Calculated properties

r²SCAN gives tetragonal TlInSe2 (I4/mcm) (temperature: 300, doping: 20) an electron conductivity effective mass m*c (n = 10²⁰ cm⁻³, T = 300 K) of 0.47 mₑ, a Nv*K* for electrons (n = 10²⁰ cm⁻³, T = 300 K) of 1.2, a maximum n-type power factor along the best axis at 300 K (τ = 10 fs) of 4.6 μW/(cm K²), an inertial (conductivity) effective mass at 300 K with 10²⁰ holes/cm³ of 0.54 mₑ, a p-type Fermi surface complexity factor Nv*K* at 10²⁰ cm⁻³ and 300 K of 1.1 and a p-type PF_max (best axis, 300 K, τ = 10 fs) of 4.8 μW/(cm K²).
r²SCAN predicts that KAl(SO4)2 (P-3) has an atomic volume of 13 Å3/atom. Experiment gives KAl(SO4)2 (P321) a volume of 12.72 Å³/atom (diffraction).
r²SCAN+rVV10 gives La3Cu2Si4 (P-62m) a site magnetic moment (max.) of 0.09 μB, a saturation magnetic polarisation Js of 0.06 T, a magnitude of the spin polarisation of the Fermi-level density of states of 47 % and an energy by which FM order is favored over the best competing order of 20 meV per magnetic atom.
r²SCAN+rVV10, from the Fermi surface gives BaAc3Au4 (Pm) a ⟨ωp⟩ of 3.00 eV.
HSE06 predicts that Cs2PtO (P-3m1) has a ΔHf of -0.5 eV atom⁻¹.
r²SCAN gives Rb2LiVO4 (Cmc21) a theoretical density of 3.61 g/cm3, a formation energy with respect to competing phases of -21 meV atom⁻¹ and an E_coh per atom of 4.83 eV atom⁻¹.
an optimally tuned hybrid (PBE-based) predicts that Hg2SO4 (Pmma) has a tuned short-range exact-exchange admixture of 49.1 % and a ⟨r²⟩ − ⟨r⟩² of the Wannier function used for tuning of 2.54 Å².
r²SCAN+rVV10 predicts that Cs3Au3P2 (R-3m) has a net magnetic moment μ of 0.0 μB/atom.
r²SCAN predicts that HfBe2 (P6/mmm) has a theoretical density of 8.33 g/cm3, a formation energy with respect to competing phases of 3 meV atom⁻¹, an E_coh per atom of 4.85 eV atom⁻¹ and a density of states at the Fermi level of 0.49 per eV per atom. As measured, it has a density of 8.322 g/cm³ (X-ray density).
r²SCAN predicts that SrCuAsN (P4/nmm) has a resistivity ρ at 300 K of 19 μΩ·cm.
r²SCAN predicts that alpha-LiBO2 has an ion-clamped dielectric constant of 2.50, a lowest optical phonon frequency of 101 cm-1, a maximum phonon frequency ω_max at Γ (with NAC) of 1602 cm-1 and a dielectric factor 1/ε∞ − 1/ε0 in the Fröhlich coupling of 0.204.
r²SCAN predicts that RbLaCd3Se5 (P3m1) has an optical dielectric constant calculated with r2SCAN of 5.62.
r²SCAN, averaged at 300 K gives Ag3RhNb2S6 (R-3m) a mean hole effective mass mh* of 0.64 mₑ.
r²SCAN predicts that NaCd(NO2)3 (R3) has a ΔHf of -0.6 eV atom⁻¹.
r²SCAN predicts that langasite-type La3Ga5SnO14 has a mh* along the heaviest direction of 9.79 mₑ, a separation ΔE between the top valence band and the next lower band at the hole band edge of 0.02 eV, a minimum energy separation to the next conduction band for states near the CBM of 1.24 eV, a closest approach in energy of the top valence band to the next lower band around the VBM of 0.00 eV, a magnitude of the exchange splitting of the conduction band edge of 0.00 eV and a magnitude of the exchange splitting of the valence band edge of 0.00 eV.
r²SCAN gives NiH (P63/mmc) a ΔHf of 0.0 eV atom⁻¹. In experiments on NiH (Fm-3m), the formation enthalpy is -4.4 kJ/mol.
r²SCAN predicts that MgAuGa4 (I4/mcm) has a ⟨σ_abs⟩/V over the 700–1350 nm band for a small sphere in H₂O of 2.3 μm² per μm³ and a ⟨σ_abs⟩/V over the 400–700 nm band for a small sphere in H₂O of 7.6 μm² per μm³.
HSE06 predicts that Na2ZrCl6 (P212121) has a theoretical band-gap energy of 5.0 eV.
GGA-PBEsol gives Lu2Rh2Pb (Cmmm) an atomic volume of 21 Å3/atom.
HSE06 predicts that Re2Sb4O13 (P-1) has a theoretical direct gap Eg^dir of 3.72 eV.
r²SCAN predicts that TiCuAl2 (P4/mmm) has an RMS Fermi velocity vF,rms of 5.24 10⁵ m/s.
r²SCAN predicts that SrCuAs (P63/mmc) has a r2SCAN ω_min over optical modes at Γ and cell-doubling modes of 49 cm-1.
r²SCAN+rVV10 gives RbMo2SbO8 (Cc) a net magnetic moment μ of 0.0 μB/atom.
r²SCAN+rVV10 gives SrZnSnS4 (Ama2) a theoretical density of 3.86 g/cm3, a formation energy with respect to competing phases of 28 meV atom⁻¹ and an E_coh per atom of 3.98 eV atom⁻¹. As measured, SrZnSnS4 (orthorhombic, Fdd2) has a density of 3.854 g/cm³ (calculated from X-ray cell).
HSE06 predicts that Cs2LiBiF6 (Fm-3m) has an atomic volume of 18 Å3/atom.
r²SCAN+rVV10 predicts that KCaH3 (Pnma) has a net magnetic moment μ of 0.0 μB/atom.
r²SCAN+rVV10 predicts that Tl3SeCl (P3m1) has a net magnetic moment μ of 0.0 μB/atom.
r²SCAN+rVV10, averaged at 300 K predicts that Ba3(BO3)2 (R-3c) has a mean hole effective mass mh* of 13.96 mₑ.
r²SCAN+rVV10 predicts that LuHBr (P4/nmm) has an atomic volume of 18 Å3/atom.
GGA-PBEsol predicts that La2ThPb (P4/mmm) has an atomic volume of 30 Å3/atom.
r²SCAN, for the best-conducting or the mean polarisation predicts that BaInSn2 (P4/mmm) has a lowest plasmon energy ħω_p (highest-conductivity or averaged polarization) of 11.64 eV.
PBEsol, Reuss's bound at 300 K predicts that cubic sodium tungsten bronze Na3W4O12 (Im-3) has a BR (300 K, PBEsol) of 150.8 GPa.